tetragonal Sb₂SnSr (space group I-42d)
functional: r²SCAN
net spin moment: 0.00 Bohr magnetons per atom

monoclinic double perovskite CoO₆Pb₂Te (space group P2₁/c)
functional: r²SCAN+U
ρ_calc: 8.95 g/cc
energy above the lowest-energy combination of other phases: 27 meV per atom
expt.: CoO6Pb2Te (cubic, Fm-3m): density = 8.994 g/cm³ (single crystal, X-ray density from cell)

monoclinic As₂PbTe₄ (space group C2/c)
functional: r²SCAN+rVV10
modulus of elasticity in shear: 17 GPa
Young's modulus: 41 GPa

orthorhombic GaO₅PZn (space group Pnnm)
functional: r²SCAN
net spin moment: 0.00 Bohr magnetons per atom

tetragonal Cu₃Nb (space group P4/nmm)
functional: r²SCAN
incompressibility: 163 GPa

monoclinic Bi₂FeO₁₂Ta₃ (space group Pc)
functional: r²SCANh
net spin moment: 0.00 Bohr magnetons per atom

hexagonal tungsten sulfoselenide (WSeS) (space group P-6m2)
functional: HSE06+D3
calculated band-gap energy: 1.24 eV
expt.: WSeS (P3m1): optical gap = 1.89 eV (film, 1 layer, 4 K, reflectance contrast and photoluminescence)

tetragonal AlCuNi₂ (space group I4/mmm)
functional: r²SCAN
ρ_calc: 7.69 g/cc
energy above the lowest-energy combination of other phases: 7 meV per atom
cohesive energy per atom: 4.57 eV per atom
DOS at the Fermi level: 0.30 per eV per atom